Calculated properties

| Compound | Space group | System | Functional | Remark | Result | measured |
|---|---|---|---|---|---|---|
| C3 Nb1 Ta2 | I4/mmm | (110) face, 8.9 Å film | DFT (PBEsol) | - | E_vac − EF 3.64 eV | - |
| Ge1 Si1 | C2/c | (001) face, 13.9 Å film, hydrogen-capped | DFT-LDA | - | theoretical bandgap energy 0.95 eV | Si0.5Ge0.5 (alloy, amorphous): optical gap 1.45 eV (film, hydrogenated a-Si,Ge:H, about 50 at.% Ge, glow discharge, Tauc plot) |
| Al2 Ga1 In1 N4 | P-42m | neutral N_{i} defect, 64-atom cell | DFT (PBEsol) | - | net spin magnetization integrated over the cell 1 μ_B; highest spin magnetic moment among all atomic sites 0.209 μ_B | - |
| Bi2O2Te | C2/m | - | r2SCAN+D4 | - | volume 20.1 Å³/atom | - |
| Al2InGa2P3As2 | Cm | - | PET-OMat-S (machine-learned potential) | - | bulk elastic modulus 68 GPa | - |
| rock-salt lead telluride | Fm-3m | (110) face, 11.5 Å film | r2SCAN meta-GGA | doubtful: it includes the strain energy of another functional's geometry | surface energy γ 0.41 J m⁻² | - |
| CsCl-type iron monoaluminide | - | (110) face, 10.1 Å film | DFT (PBEsol) | - | surface energy γ 2.21 J m⁻² | - |
| tungsten ditelluride | - | In_{W} defect in a sheet, 1 in 12 | PET-OMat-S (machine-learned potential) | - | substitutional energy 1.95 eV | - |
| delafossite CuInO2 | R-3m | - | DFT (PBE) | - | volume 14.3 Å³/atom | volume 13.60 Å³/atom (diffraction) |
| tetradymite-type Bi2Te2Se | - | two-dimensional crystal, 2 layers | r2SCAN+D3(BJ) | - | ionisation energy 5.37 eV | - |
| HfTi3N2 | Amm2 | (010) surface, 10.4 Å film | rev-vdW-DF2 | doubtful: it includes the strain energy of another functional's geometry | surface energy γ 2.45 J m⁻² | - |
| akdalaite (HAl5O8) | - | - | HSE06 hybrid DFT | - | theoretical largest gap near EF 6.971 eV; theoretical electronic gap between occupied and empty levels 6.971 eV | - |
| Li1 S3 Sb1 Sr1 | P2_1/c | - | DFT (PBE) | - | a-axis length 6.004 angstrom; b 12.37 angstrom; c-axis length 8.083 angstrom; density ρ 3.458 g cm⁻³; average nearest-neighbor distance ⟨dNN⟩ 2.583 angstrom; conventional unit cell angle β 91.03 degrees | a = 5.93, b = 12.326, c = 7.941 Å (single crystal, 296 K, single-crystal X-ray diffraction, on the paper's own axes) |
| tungsten | Im-3m | - | DFT (PBE) | - | D(E) averaged from about 0.4 eV below to about 0.4 eV above EF 0.469 states/eV per atom | - |
| rock-salt LaTe | Fm-3m | I substituting for Te, 1 in 16 | DFT (PBEsol) | - | substitutional energy 0.78 eV | - |
| ScGa2Al3N6 | C2/m | (010) surface, 8.9 Å film | RPBE | doubtful: it includes the strain energy of another functional's geometry | surface energy γ 2.47 J m⁻² | - |
| Ge1 O8 Si1 Zr2 | P2/m | - | r2SCAN meta-GGA | - | average nearest-neighbor distance around Ge (CN = 6) 1.926 angstrom; average nearest-neighbor distance around Zr (CN = 6) 2.080 angstrom | - |
| titanium dioxide | P3_221 | - | SevenNet-0 (machine-learned potential) | - | volume 20.1 Å³/atom | TiO2 (P42/mnm): volume 10.39 Å³/atom (diffraction) |
| YMn2GeC | Cmcm | - | DFT (PBEsol) | - | ΔHf -0.48 eV/atom | - |
| Ge1 P6 Si3 Sn2 | - | two-dimensional crystal | DFT (PBEsol) | doubtful | ionisation energy 5.61 eV | - |
| Be1 O2 Zn1 | I-42d | Au_{Be} defect, 1 in 8 | DFT (PBE) | - | a-axis length 4.335 angstrom; c-axis length 8.379 angstrom; average distance from the dopant site to its 4 nearest neighbors 2.194 angstrom; relative change in mean atomic volume 6.123 % | - |
| MnFePtNi | R3m | (11-20) surface, 8.0 Å film | r2SCAN meta-GGA | not the ground state | net spin moment 1.94 μB per atom | - |
| L10 MnGa | P4/mmm | (110) face, 9.6 Å film | PBE+rVV10L | doubtful: it includes the strain energy of another functional's geometry | surface energy γ 1.72 J m⁻² | - |
| B1 Ga1 P2 | P3m1 | (11-20) face, 5.3 Å film | DFT (PBE) | - | ionisation energy 5.32 eV | - |
| rock-salt lutetium nitride | - | (001) face, 11.9 Å film | DFT (PBE) | - | ionisation energy 3.31 eV | - |
| Pa3 Sb4 | I-43d | Zr_{Pa} defect, 8.33% Zr | r2SCAN meta-GGA | - | D(E) averaged from about 0.4 eV below to about 0.4 eV above EF 2.094 states/eV per atom | - |
| N1 Nb1 Ta1 | P31m | neutral N_{i} defect, 27-atom cell | r2SCAN meta-GGA | - | maximum host-atom displacement Δr_max 0.130 angstrom | - |
| As3 In6 P1 Sb2 | P3m1 | Sn_{In} defect (site 1 of 6), 1 in 18 | PBE+D3(BJ) | doubtful: it includes the strain energy of another functional's geometry | substitutional energy 0.46 eV | - |
| In3 La1 | Pm-3m | Sb_{In} defect, 4.17% Sb | revPBE | - | D(E) averaged from about 0.4 eV below to about 0.4 eV above EF 0.455 states/eV per atom | - |
| Mg1 S1 Se1 Zn1 | P3m1 | (11-20) face, 4.1 Å film | PET-MAD-S 1.6 (machine-learned potential) | - | surface energy γ 0.45 J m⁻² | - |
| α-magnesium sulfate | - | Cu_{Mg} defect, 16.7% Cu | DFT (PBE) | - | net spin magnetization integrated over the cell 1 μ_B; highest spin magnetic moment among all atomic sites 0.646 μ_B | - |
| Mo1 Pd1 Se6 Ti1 | Cm | two-dimensional crystal, 2 layers | DFT-LDA | doubtful | E_vac − EF 5.51 eV | - |